DFT results

r2SCAN meta-GGA run on eitelite Na₂Mg(CO₃)₂ finished: bulk modulus = 76 GPa; vs measured: bulk modulus 71.1 GPa (single crystal, synchrotron single-crystal XRD in a diamond-anvil cell to 13.7 GPa)
DFT (PBE) run on α-CeAl3 in P63/mmc finished: bulk modulus = 68 GPa; vs measured: bulk modulus 41 GPa (high-pressure equation of state)
DFT (PBE) run on Er₂Si₂O₇ in C2/m, no. 12 finished: bulk modulus = 144 GPa
r2SCAN meta-GGA run on Ti₆Ag₂Zn in I4/mmm, no. 139, spin-paired calculation finished: bulk modulus = 122 GPa
r2SCAN meta-GGA run on BaSn2As2 in P63/mmc, no spin finished: bulk modulus = 41 GPa
r2SCAN meta-GGA run on LaIn₂ in Imma, no. 74, spin-paired calculation finished: bulk modulus = 57 GPa
r2SCAN meta-GGA run on RhPdIn2 in Fm-3m finished: bulk modulus = 152 GPa
DFT (PBE) run on LaCoGe in P4/nmm, no spin finished: bulk modulus = 60 GPa